When tetragonal BiOCl (+2% uniaxial deformation along [001]) is calculated with r2SCAN+D4, the atomic volume is 19.0 A^3/atom. In experiments on unstrained BiOCl (P4/nmm), the volume is 18.49 Å³/atom (293 K, diffraction).